Simulation summary

Crystal & Symmetry & Case & experiment & Theory & Remark & Result \\
\hline
trigonal ordered Hf$_{0.75}$Zr$_{0.25}$S$_{1.25}$Te$_{0.75}$ & P3m1 & - & - & rev-vdW-DF2 & - & density of electronic states g(E) within roughly 0.4 eV on either side of the Fermi level 0.285 states/eV per atom \\
trigonal MgSnF$_6$ (magnesium hexafluorostannate) & P312 & - & - & HSE06+BSE & - & binding energy E$_{bind}$ of the lowest momentum-direct exciton 2.632 eV; first bright exciton energy E$_X$ 5.115 eV; refractive index n at 589 nm with electron-hole interaction 1.472 \\
C18H4Br4N4S4 & P-1 & at 2 GPa & - & HSEsol & - & theoretical direct gap E$_g$,dir 1.939 eV \\
tetragonal Sr$_3$Al$_2$O$_6$ (tristrontium aluminate) & I4/mmm & -2.4% biaxial strain parallel to (100) & - & LAK & - & harmonic mean of the directional hole effective masses 1.113 m_e \\
orthorhombic CdSnO$_2$ & Pmn2$_1$ & -0.75% uniaxial deformation along [010] & - & DFT (LDA) & doubtful: the gap is so narrow that the bands may be crossed or inverted & theoretical electronic band gap 0.06 eV \\
CuGa2PS2 & I-4m2 & - & - & DFT (PBEsol) & - & heat of formation -0.53 eV/atom \\
monoclinic Pb$_3$CdBi & P2$_1$/m & - & - & SevenNet-l3i5 (machine-learned potential) & doubtful: it relaxed to a cell whose proportions differ from the given one's by over 8% & volume per atom 31.0 Å3/atom \\
tetragonal CsNa$_2$AgO$_2$ & I4/mmm & - & - & MACE-MPA-0 (machine-learned potential) & - & Voigt–Reuss–Hill shear modulus 8.74 GPa; polycrystalline Young's modulus (Hill) 23.95 GPa; C$_{11}$ 43.47 GPa; C$_{12}$ 22.92 GPa; C$_{13}$ 24.12 GPa; C$_{33}$ 49.22 GPa \\
W5TiNi2 & P-4m2 & - & - & DFT (LDA) & doubtful: it includes the strain energy of another functional's geometry & heat of formation 0.06 eV/atom \\
triclinic C$_9$H$_9$NO$_2$ & P$\bar{1}$ & -2.4% biaxial strain parallel to (001) & - & HSE06+D3 & - & first-shell N bond distance (max.) 1.024 angstrom; strain perpendicular to the (001) plane 2.596 % \\
C14H24Pb2 & C2/m & - & - & HSE06+D3 & - & theoretical electronic band gap 5.47 eV \\
monoclinic LaBiO$_4$ & C2/c & +0.5% uniaxial deformation along [010] & - & SOGGA11 & - & theoretical electronic band gap 1.77 eV \\
tetragonal Ir$_4$Pd$_5$ & I4/mmm & - & - & PET-OMat-S (machine-learned potential) & - & volume per atom 15.2 Å3/atom \\
cubic BaTiSe$_3$ (barium titanium selenide) & Pm$\bar{3}$m & - & - & hybrid DFT (HSE06) & - & heat of formation -1.59 eV/atom \\
Ti2Ni3Si4 & P-3m1 & - & - & hybrid DFT (HSE06) & - & density of electronic states g(E) within roughly 0.2 eV on either side of the Fermi level 0.294 states/eV per atom \\
rhombohedral Sb$_4$MnSe$_8$ & R$\bar{3}$m & +0.8% biaxial strain parallel to (0001) & - & DFT (PBEsol) & - & volume per atom 25.1 Å3/atom \\
Mg2AgBr5 & Cmcm & - & - & vdW-DF2 & - & volume per atom 29.8 Å3/atom \\
tetragonal Cu$_3$CS$_4$ & I$\bar{4}$2m & -1% uniaxial deformation along [001] & - & HISS & - & volume per atom 15.4 Å3/atom \\
tetragonal Ta$_5$Zr$_2$ & I4/mmm & - & - & DFT (PBEsol) & - & volume per atom 18.9 Å3/atom \\
orthorhombic Ti$_3$Co$_5$Al$_4$ & Pmm2 & - & - & AM05 & doubtful: it includes the strain energy of another functional's geometry & heat of formation -0.43 eV/atom \\
rhombohedral Au$_3$NbS$_3$Se & R3m & - & - & DFT (PBEsol) & - & theoretical direct gap E$_g$,dir 1.022 eV \\
orthorhombic La$_2$NiP & Pnma & - & - & DFT (PBEsol) & - & density of electronic states g(E) within roughly 0.4 eV on either side of the Fermi level 0.756 states/eV per atom; Voigt–Reuss–Hill shear modulus 32.40 GPa; polycrystalline Young's modulus (Hill) 84.49 GPa; Poisson's ratio ν$_H$ in the Hill approximation 0.304; longitudinal wave speed c$_L$ in a polycrystal 4.114 km s⁻¹; transverse wave speed c$_T$ in a polycrystalline solid 2.185 km s⁻¹ \\
eta-AuSn$_4$ & Ccce & +1% uniaxial deformation along [010] & - & mBEEF & - & density of electronic states g(E) within roughly 0.2 eV on either side of the Fermi level 0.420 states/eV per atom \\
L12 Cu3Au & Pm-3m & - & volume 13.08 Å³/atom (diffraction) & DFT (r2SCAN) & - & volume per atom 13.1 Å3/atom \\